First-principles data

With r²SCAN+U+rVV10, we obtain for manganese zirconium chloride (MnZr2Cl6) [P-3m1] a theoretical bandgap energy of 1.1 eV.
With HSE, we obtain for Sc2CS [P63/mmc] a magnetization M of 0.0 μB per atom.
With HSE, we obtain for LiPN2 [I-42d] an E_form of -0.9 eV per atom.
With r²SCAN+U, we obtain for cesium manganese oxide (Cs2MnO3) [Cmce] an E_form of -1.8 eV per atom.
Calculations on Lu2O2Se [P-3m1] with HSE yield a theoretical smallest direct gap of 3.14 eV and a bandgap calculated with spin–orbit coupling (SOC) of 2.89 eV.
With the Bethe-Salpeter equation for an X-ray absorption spectrum (on r²SCAN's bands), we obtain for RuO2F2 [Cmce] a σ_abs at the first O K-edge XAS peak (BSE) of 6.27 Mb.
With r²SCAN+D4, we obtain for CdSb2I2 [R-3m] a theoretical density of 5.53 g/cc.
Calculations on AgGe2AsP2 [Cmc21] with HSE06+D3 yield an average volume per atom of 21 Å³/atom.
With r²SCAN, we obtain for scandium vanadium oxide (Sc3VO) [P4/mmm] a modulus of elasticity in shear of 58 GPa and a Young's modulus of elasticity of 145 GPa.
Calculations on copper tungsten sulfide (Cu2WS4) [P-42c] with DD-r²SCANH with spin-orbit coupling yield a theoretical bandgap energy of 2.5 eV. In experiments on Cu2WS4 (I-42m), the band gap is 2.1 eV (powder, diffuse reflectance).
Calculations on CsSr2LaNi8P8 [P4/nmm] with r²SCAN yield an a-axis plasma frequency of 4.99 eV, a b-axis plasma energy ħω_p of 4.99 eV, a c-axis plasma energy ħω_p of 0.19 eV and a plasma frequency anisotropy ωp,mid/ωp,min of 16.6.
Calculations on SrZr2N3 [P-3m1] with r²SCAN yield a theoretical density of 6.34 g/cc, an energy relative to competing phases of -10 meV per atom, a cohesive energy of 6.29 eV per atom and a total density of states (TDOS) at EF of 0.22 per eV per atom.
Calculations on yttrium aluminum nitride (Y6Al2N) [Fm-3m] with isotropic Eliashberg theory in r²SCAN yield a superconducting Tc within the isotropic approximation to Eliashberg theory of 4.5 K.
Calculations on BeGa2GeN4 [I-42m] with r²SCAN+rVV10, from the elastic constants yield a vL (polycrystal) of 8.16 km s⁻¹, a transverse elastic wave velocity vt of the polycrystalline material of 4.78 km s⁻¹ and a Debye temperature (TD) derived from the elastic tensor of 718 K.
Calculations on Cu4AgBe3 intermetallic [P4/mmm] with r²SCAN yield a modulus of elasticity in shear of 64 GPa and a Young's modulus of elasticity of 167 GPa.
With derived from AMSET without the carriers' screening of phonons (r²SCAN's bands fitted to HSE06's, with spin-orbit coupling), and from the phonons' Boltzmann equation (r²SCAN+U), we obtain for strontium copper oxide (Sr5Cu2O8) [I4/mmm] a dimensionless figure of merit at 600 K, optimized over hole concentration, with the phonon thermal conductivity scaled from 300 K of 0.060.
With r²SCAN+rVV10, we obtain for Li3TaSb8O16 [C222] an average volume per atom of 15 Å³/atom.
Calculations on gadolinium iron oxide (GdFeO3) [R3c] with r²SCAN+U yield a largest site-resolved magnetic moment of 6.85 μ_B, a net magnetization of 0.00 T and a ferromagnetic stabilization energy relative to the lowest competing magnetic order of -116 meV per magnetic atom. Experimentally, GdFeO3 (Pnma) has a saturation magnetisation of 0.0094 T (weak ferromagnetism of canted antiferromagnet).
With r²SCAN+rVV10, we obtain for Zn2SnAs2I2 [P-4m2] an average volume per atom of 30 Å³/atom.
With r²SCAN+U, we obtain for YBiFe6(BO3)8 [P2] a magnetization M of 0.0 μB per atom.
Calculations on chalcopyrite InGaP2 with HSE yield a theoretical bandgap energy of 2.0 eV. Experimentally, In0.5Ga0.5P (alloy) has a band gap of 1.99 eV (13 K, direct).
Calculations on sodium gallium vanadium oxide (Na4GaVO4) [R-3m] with r²SCAN yield a volume-normalized absorption cross-section of a small spherical particle in water, averaged over λ = 700–1350 nm of 36.2 μm² per μm³ and a volume-normalized absorption cross-section of a small spherical particle in water, averaged over λ = 400–700 nm of 14.8 μm² per μm³.
With HSE, we obtain for indium sulfide (In6S7) [Pmmn] a theoretical bandgap energy of 2.1 eV. As measured, In6S7 (P21/m) has a band gap of 0.64 eV (single crystal, electrical conductivity and Hall coefficient against temperature).
Calculations on lanthanum rhodium oxide (LaRh3O6) [Cmcm] with r²SCAN yield an E_form of -1.6 eV per atom.
Calculations on palladium boride (Pd3B2) [R-3c] with r²SCAN yield an E_form of -0.1 eV per atom.
With r²SCAN+U, we obtain for BeV2O4 [P21/c] a theoretical density of 4.40 g/cc and an energy relative to competing phases of 6 meV per atom.
With Boltzmann equation in r²SCAN+U, we obtain for CdZn3Ni4Pd2Pt2O16 [Pmm2] (remark: without scattering by spins) a r2SCAN+U Boltzmann-transport phonon thermal conductivity anisotropy factor (highest/lowest direction) at T = 300 K of 1.62, a lowest directional κL at 300 K (r2SCAN+U, phonon BTE) of 12.12 W/m-K, a directionally averaged κL at 300 K (BTE, r2SCAN+U) of 14.77 W/m-K and a κl,avg at T = 300 K and grain size d = 50 nm from r²SCAN+U of 4.9 W/m-K.
Calculations on YCdSbTe [P3m1] with HSE yield an average volume per atom of 33 Å³/atom.
With r²SCAN, we obtain for AgInSiTe4 [I-4] (temperature: 900, carriers: electrons, doping: 19) a longitudinal modulus used as AMSET input of 52 GPa.
Calculations on lutetium hafnium oxide (Lu2HfO5) [Cmcm] with r²SCAN yield a magnetization M of 0.0 μB per atom.
With HSE06 with spin-orbit coupling where it matters, at 300 K, we obtain for Ca2BeH2F4 [I-42m] a density of states effective mass of holes calculated with the HSE06 hybrid functional of 2.55 m₀.
With r²SCAN, we obtain for Na3Ba2N [P-3m1] an average volume per atom of 37 Å³/atom.